Computed values

SrPtPoO₆(112̄0) in P312, 10.8 Å thick by optB86b-vdW (remark: doubtful: it includes the strain energy of another functional's geometry) => γ_surf 1.4 J/m2
Mg3RhAg2 in P4/mmm, Au substituting for Mg (13-fold site), 1 in 12 by PET-OMat-S (machine-learned potential) => substitution energy 0.7 eV
sulfuric anhydride in P2₁/c by r²SCAN+rVV10 => lattice parameter a 6.060 angstrom, unit-cell edge length b 4.029 angstrom, cell length c 8.857 angstrom, β (conventional cell) 110.0 ° [experiment: a = 6.2, b = 4.06, c = 9.31 Å (X-ray diffraction, on the paper's own axes)]
Sc₅SiTe₅ in P1̄, Se-for-Te substitution (site 3 of 3), substitution level 1/15 by HSE => density of electronic states g(E) within roughly 0.4 eV on either side of the Fermi level 0.247 states/eV per atom
Sc5BiSe4 in Immm, neutral Sc vacancy (site 2 of 3), 30-atom cell by r²SCAN => average outward relaxation of the first-neighbor shell around the defect -0.030 angstrom, max. displacement of host atoms 0.160 angstrom
ordered Si₀.₅Ge₀.₅ in Pnnm, Sb-for-Ge substitution, substitution level 1/16 by PET-OMAD-S (machine-learned potential) => substitution energy 0.8 eV
FePtCu in Imm2 by r²SCAN => net magnetic moment μ 1.2 μB/atom
Y₂FeCo₃ in P6₃/mmc by LDA+SOC => net magnetic moment μ 0.5 μB/atom